Simulation summary

Within DFT-LDA, a two-dimensional crystal of Ge2Bi2Se5 is found to have an orientationally averaged effective hole mass (harmonic average) of 0.718 m_e.
Within DFT (PBEsol), ordered Sr2Sn0.75Ge0.25P2 in P1 (on the lattice of Ba8Sn3GeP8) is found to have an orientationally averaged effective hole mass (harmonic average) of 1.213 m_e.
Within mTASK, 2H-CuAlO2 in P6_3/mmc (remark: doubtful) is found to have an orientationally averaged effective hole mass (harmonic average) of 4.750 m_e. Measurements on CuAlO2 (delafossite 3R, R-3m) find a hole mass of 0.9 m_e (single crystal, in the basal plane, 300 K, ARPES).
ordered Mg0.25Cd0.5Hg0.25S in I-42m (+1.6% uniaxial strain along [100]) was studied in DFT-LDA, where its orientationally averaged effective hole mass (harmonic average) equals 0.311 m_e, its E(ε) − E(0) equals 0.555 meV per atom and its uniaxial stress (tension positive) equals 0.481 GPa.